Calculated properties

At the DFT-r2SCAN level, the scandium titanium nitride Sc₄TiN₅ [No. 12] (spin-orbit: if heavy) shows a resistivity at 300 K of a square wire 8 nm wide in r2SCAN, with any correction for spin-orbit coupling of 38.8 μΩ cm.

At the r2SCAN+rVV10 level, ordered Cd₀.₂Zn₀.₈Te [No. 119] shows a volume of 29.3 Å³ per atom.

At the DFT-HSE06 level, KScGe2O6 [C2/c] shows a calculated least direct gap of 5.69 eV.

At the phonons alone in r2SCAN, at 300 K level, the Nb-Mo compound Nb₇Mo₅ [No. 65] shows a mean free path of electrons at 300 K in r2SCAN, with any correction for spin-orbit coupling of 9.3 nm and a phonon-limited resistivity at 300 K in r2SCAN, with any correction for spin-orbit coupling of 8.01 μΩ cm.

According to DFT-HSE06, RbNaTa2O6 [P4/mmm] has a calculated band gap of 3.60 eV.

At the DFT-r2SCAN level, the (10-10) surface plane of titanium gallium nitride Ti₆Ga₂N [No. 164] shows a surface energy of 1.89 J/m².

At the DFT-r2SCAN level, the (103) surface of Ba4In2O [I41/amd] shows a surface energy of 0.50 J/m².

At the DFT-r2SCAN level, CdZn2S3 [Cmc21] shows a density of 4.41 g/cm³, an energy above competing phases of 5 meV/atom and a cohesive energy of 3.05 eV/atom.

At the r2SCAN+rVV10 level, Ba5CdZn2 [I4/mcm] shows a bulk modulus of 17 GPa.

According to ensemble Monte Carlo (on r2SCAN's valleys corrected by HSE06), the barium bismuth oxide BaBi₂O₆ [No. 162] (bands: hse06, direction: fastest, kelvin: 150, field: 100, length: 50) has a maximum drift velocity of electrons at 150 K of 1.77 10⁷ cm/s, a field at which electrons reach 90% of their maximum velocity at 150 K of 300 kV/cm, a drift velocity of electrons at 100 kV/cm and 150 K of 1.09 10⁷ cm/s, a mean energy of electrons at 100 kV/cm and 150 K of 0.042 eV, a mean velocity of electrons over their first 50 nm at 100 kV/cm and 150 K of 1.05 10⁷ cm/s and an electron mobility along the field by Monte Carlo at 150 K of 300 cm²/(V s).

According to DFT-r2SCAN, the orthorhombic holmium chromite (301) surface (remark: may be polar) has a surface energy of 1.95 J/m².

According to Boltzmann equation in r2SCAN+rVV10, the actinium indium sulfide Ac₃InS₆ [No. 36] has a share of the lattice thermal conductivity that is tunnelling between modes at 300 K by the Boltzmann equation in r2SCAN of 4.04 %, a ratio of the best direction's lattice thermal conductivity to the worst's at 300 K by the Boltzmann equation in r2SCAN of 1.47, a lattice thermal conductivity in its worst direction at 300 K by the Boltzmann equation in r2SCAN of 2.85 W/(m K), a mean width of the phonons, as a share of their frequency, at 300 K by the Boltzmann equation in r2SCAN of 1.43 % and a mean lattice thermal conductivity at 300 K by the Boltzmann equation in r2SCAN of 3.40 W/(m K).

At the DFT-HSE06 level, Ag₂CdSiS₄ [No. 7] shows a calculated least direct gap of 2.64 eV. As measured, Ag2CdSiS4 (Pmn21) has a band gap of 2.56 eV (powder, diffuse reflectance).

At the DFT-r2SCAN level, L12 FePd3 [Pm-3m] shows a density of 10.83 g/cm³, an energy above competing phases of 2 meV/atom, a cohesive energy of 4.40 eV/atom and a states at Fermi level of 0.46 per eV per atom.

At the DFT-r2SCAN level, the La₂(CN₂)₃ (11-20) surface [No. 167] shows a surface energy of 0.53 J/m².

At the DFT-r2SCAN level, Li2EuSiS4 [I-42m] shows a shear modulus of 28 GPa and a Young's modulus of 70 GPa.

At the DFT-HSE06 level, the sodium yttrium oxide Na₅YO₄ [No. 61] shows a calculated least direct gap of 3.88 eV, a density of 2.81 g/cm³ and an energy above competing phases of 45 meV/atom.

According to DFT (LDA), NiAs-type TiSb [P63/mmc] has a bulk modulus of 106 GPa.

According to DFT-r2SCAN, the (001) surface plane of copper aluminum silicide Cu₁₂Al₃Si [No. 123] has a surface energy of 1.72 J/m².

At the Boltzmann equation in r2SCAN, with Ac's mass set to 138.9 level, the cesium actinium niobium oxide CsAcNb₂O₇ [No. 123] (temperature: 300, mass of: Ac, mass: 138.9) shows a mean lattice thermal conductivity at 300 K by the Boltzmann equation in r2SCAN, with one element's mass changed of 2.92 W/(m K), a lattice thermal conductivity in its best direction at 300 K by the Boltzmann equation in r2SCAN, with one element's mass changed of 3.92 W/(m K), a lattice thermal conductivity in its worst direction at 300 K by the Boltzmann equation in r2SCAN, with one element's mass changed of 0.93 W/(m K), a ratio of the best direction's lattice thermal conductivity to the worst's at 300 K by the Boltzmann equation in r2SCAN, with one element's mass changed of 4.23, a mean lattice thermal conductivity with one isotope of each element at 300 K by the Boltzmann equation in r2SCAN, with one element's mass changed of 2.92 W/(m K) and a mean width of the phonons, as a share of their frequency, at 300 K by the Boltzmann equation in r2SCAN, with one element's mass changed of 4.81 %.

According to DFT-r2SCAN, ZnAlAsS [No. 160] has a lattice thermal conductivity along a at 300 K by the Boltzmann equation in r2SCAN of 17.54 W/(m K), a lattice thermal conductivity along b at 300 K by the Boltzmann equation in r2SCAN of 17.54 W/(m K), a lattice thermal conductivity along c at 300 K by the Boltzmann equation in r2SCAN of 17.58 W/(m K), a free path beyond which half of the heat is carried at 300 K by the Boltzmann equation in r2SCAN of 181.4 nm, a mean lattice thermal conductivity with one isotope of each element at 300 K by the Boltzmann equation in r2SCAN of 18.11 W/(m K) and a share of the heat-carrying phonons' scattering that is by four-phonon collisions at 300 K by the Boltzmann equation in r2SCAN of 11.4 %.

According to DFT-r2SCAN, Y₂CF₂ [No. 164] has a volume of 14.7 Å³ per atom.

At the Boltzmann equation in r2SCAN+rVV10 level, ordered Bi₂Te₂.₅S₀.₅ [No. 8] shows a share of the lattice thermal conductivity that is tunnelling between modes at 300 K by the Boltzmann equation in r2SCAN of 11.85 %, a ratio of the best direction's lattice thermal conductivity to the worst's at 300 K by the Boltzmann equation in r2SCAN of 3.17, a lattice thermal conductivity in its worst direction at 300 K by the Boltzmann equation in r2SCAN of 0.45 W/(m K), a mean width of the phonons, as a share of their frequency, at 300 K by the Boltzmann equation in r2SCAN of 3.57 % and a mean lattice thermal conductivity at 300 K by the Boltzmann equation in r2SCAN of 1.06 W/(m K).

According to a learned potential, harmonic, on a structure that the potential relaxed and DFT didn't, FeVSbO6 [P42nm] has a lowest optical phonon at Γ (negative if imaginary) by a learned potential of 109 cm⁻¹, a highest phonon at Γ without the LO shift by a learned potential of 814 cm⁻¹, a lowest phonon among the waves that double the cell (negative if imaginary) by a learned potential of 70 cm⁻¹, a most imaginary phonon (negative, or 0 if there is none) by a learned potential of 0 cm⁻¹, a top of the phonon spectrum by a learned potential of 815 cm⁻¹ and a mean phonon frequency by a learned potential of 405 cm⁻¹.

At the DFT-r2SCAN level, the (100) surface plane of monocalcium aluminate (CaAl₂O₄) [No. 227] (a different cut) (remark: may be polar) shows a surface energy of 1.75 J/m².

At the r2SCAN+rVV10 level, LaGeBi [No. 63] shows a volume of 28.3 Å³ per atom.

According to DFT-r2SCAN, Ti(SeO₃)₂ [No. 14] has an energy of formation of -1.63 eV per atom.

At the r2SCAN+U, with HSE06's ε∞ level, AgFeMo2O8 [P2/c] shows a static permittivity of 17.1.

According to ensemble Monte Carlo (on r2SCAN's valleys corrected by HSE06, with an input set by hand), InNbO4 [P2/c] (bands: hse06, direction: fastest, kelvin: 300, field: 300, length: 50, height: 0.6) (remark: with an input chosen by hand, with couplings borrowed from higher states) has an electron mobility along the field by Monte Carlo of 37 cm²/(V s).

According to r2SCANh, the lithium calcium antimonide LiCaSb [No. 62] has an energy of formation of -1.14 eV per atom.

According to DFT-r2SCAN, Sc3SeS2 [Immm] has a density of 4.14 g/cm³, an energy above competing phases of 53 meV/atom, a cohesive energy of 5.42 eV/atom and a states at Fermi level of 0.53 per eV per atom.

At the an optimally tuned hybrid (PBE-based, with a spin-orbit correction) level, the cesium copper zirconium selenide CsCuZrSe₃ [No. 63] shows a calculated excess of the least direct gap over the band gap, by the optimally tuned hybrid of 0.00 eV.